compound  system  functional  calculated band-gap energy [eV]  observed
2H epsilon-GaSe  -1.2% [11-20] uniaxial strain  GLLB-SC  1.64  unstrained GaSe (P-6m2): band gap 1.98 eV (modulated reflectance at room temperature)